Calculated properties

Bi2O2Se (I4/mmm), -1.6% biaxial strain in the (001) plane
functional: MACE-MPA-0 (machine-learned potential)
energy relative to the unstrained cell: 5.681 meV/atom
mean in-plane stress, positive in tension: -3.011 GPa

β-quartz GeO2
functional: r2SCAN
volume: 16.4 Å³ per atom
measured: GeO2 (P42/mnm): volume = 9.22 Å³/atom (diffraction)

K4AgAuBi2 (C2/m), (100) biaxial strain, ε = -0.5%
functional: PBE+D3(BJ)
volume: 34.0 Å³ per atom

In2Ga2AlSb5 (R3m), +0.75% biaxial strain in the (0001) plane
functional: PBE
volume: 33.0 Å³ per atom

NaBiTe2 (R-3m)
functional: LAK
remark: doubtful: it includes the strain energy of another functional's geometry
energy relative to the P4/mmm structure: -119.4 meV/atom

RbNaH2O2 (Pm), (001) biaxial strain, ε = +3%
functional: SevenNet-0 (machine-learned potential)
lowest optical phonon at the zone centre (negative if imaginary): 44.81 cm⁻¹

Ti3CN2 (P-3m1)
functional: MACE-MPA-0 (machine-learned potential)
remark: without LO-TO splitting
top optical phonon: 623 cm⁻¹

rock salt GdN, (001) biaxial strain, ε = -3%
functional: PBEsol
density of states within about 0.2 eV of the Fermi level: 0.080 states/eV per atom
spin polarisation near the Fermi level: 53.20 %
largest spin moment on one atom: 6.806 μB
energy relative to the unstrained cell: 34.30 meV/atom
mean in-plane stress, positive in tension: -13.00 GPa
measured: GdN (Fm-3m): ordered moment = 7 μB (film, 79.4 nm, for Gd, SQUID saturation magnetisation)

Cu
functional: RPBE
bulk modulus: 122 GPa
measured: bulk modulus = 137.8 GPa

Mg2SnGeO6 (R3)
functional: rSCAN
calculated band gap: 3.57 eV

WGeSi (Cm)
functional: PBEsol
volume: 14.2 Å³ per atom

InCu7O4 (C2/m), +1.2% biaxial strain in the (001) plane
functional: PBE
volume: 14.9 Å³ per atom

AlB7N8 (Fmm2)
functional: r2SCAN+D3(BJ)
lattice constant a: 5.172 Å
lattice constant b: 12.91 Å
lattice constant c: 8.958 Å
density: 2.384 g/cm³
mean distance to the nearest neighbour: 1.471 Å

Ir2GeSi2 (I4/mmm)
functional: PBEsol
density of states within about 0.2 eV of the Fermi level: 0.375 states/eV per atom

GaSb
functional: r2SCAN+D3(BJ)-ATM+SOC
volume: 28.5 Å³ per atom

Mo6GaAl (Pm-3)
functional: AM05
density of states within about 0.2 eV of the Fermi level: 0.438 states/eV per atom

MgLuIn3Al3 (P-4m2)
functional: PBEsol
density: 6.324 g/cm³
mean distance to the nearest neighbour: 3.010 Å
lattice constant a: 4.335 Å
lattice constant c: 8.728 Å
mean distance from the Al site to its 12 nearest neighbours: 3.055 Å

pyrophanite (MnTiO3), shear strain of +3.38% between the [1-100] and [11-20] directions
functional: PBE
net moment: 0.00 μB per atom

Mo2Re2S7Se (P3m1), (0001) biaxial strain, ε = +1.5%
functional: PBE+D3(BJ)
lattice constant a: 3.193 Å
lattice constant c: 23.97 Å
density: 6.809 g/cm³
mean distance to the nearest neighbour: 2.410 Å
shortest distance from Se to its first shell of neighbours: 2.576 Å
longest distance from Se to its first shell of neighbours: 2.576 Å

ZnGeN2 (P3m1)
functional: PBE
volume: 12.1 Å³ per atom
measured: ZnGeN2 (Pna21): volume = 11.40 Å³/atom (diffraction)

Mg2SnCdSe4 (P4/mmm)
functional: AM05
remark: doubtful: it includes the strain energy of another functional's geometry
energy of formation: -0.78 eV per atom

TiMoN2 (P-3m1)
functional: revPBE
mean Fermi velocity: 3.655 10⁵ m/s

WNb3 (P4/mmm), -0.8% biaxial strain in the (100) plane
functional: PBEsol
lattice constant c: 3.211 Å
density: 11.39 g/cm³
mean distance to the nearest neighbour: 2.780 Å
shortest distance from W to its first shell of neighbours: 2.780 Å
longest distance from W to its first shell of neighbours: 2.817 Å
strain normal to the (100) plane: 1.167 %

fcc Ir (Fm-3m)
functional: PBEsol
bulk modulus: 391 GPa
measured: bulk modulus = 383 GPa (fcc, powder, 300 K, diamond-anvil cell x-ray diffraction)